Simulation summary

Ba3Zr2SnO9 (space group P4/mmm) by DFT-PBE -> theoretical bandgap energy 2.59 eV
W3Mo2 (space group Fmmm, orthorhombic), ε_biax = -3% in the (001) plane by SCAN -> theoretical bandgap energy 0.00 eV
ZnSiN2 (space group P3m1) by GW (G0W0 from PBE) -> theoretical bandgap energy 1.97 eV
LaBa2TaO6 (space group C2/m) by HSE06@PBE -> theoretical bandgap energy 5.36 eV
manganese diselenide (space group Pa-3, cubic), spin polarization neglected by SCAN -> theoretical bandgap energy 0.00 eV
KO3Br (space group R3m, rhombohedral), ε_biax = -3% in the (0001) plane by HSE06@PBE -> theoretical bandgap energy 5.22 eV
W4S3Se5 (space group P3m1, trigonal), ε_biax = +2% in the (0001) plane by rev-vdW-DF2 -> theoretical bandgap energy 0.42 eV
bismuth(III) telluride (space group R-3m, rhombohedral), ε_biax = -1.2% in the (0001) plane by HSE06@PBE -> theoretical bandgap energy 0.60 eV [measured: unstrained Bi2Te3 (R-3m): band gap 0.13 eV (298 K)]
Zn4SeTe3 (space group R3m) by DFT-PBEsol -> theoretical bandgap energy 0.63 eV
selenium (space group P3121, trigonal), ε_biax = -1% in the (0001) plane by GLLB-SC -> theoretical bandgap energy 0.78 eV [measured: unstrained Se (hexagonal, P3121): band gap 1.74 eV (300 K, direct)]
GaAl3N4 (space group P-43m, cubic), 4 GPa by HSE06@PBE -> theoretical bandgap energy 4.71 eV [measured: Al0.75Ga0.25N (alloy, wurtzite, P63mc): band gap 5.25 eV (film, 300 K, deep-UV photoluminescence)]
Ba2TiSnO6 (space group P4/mmm, tetragonal), 4 GPa by DFT-r2SCAN -> theoretical bandgap energy 3.12 eV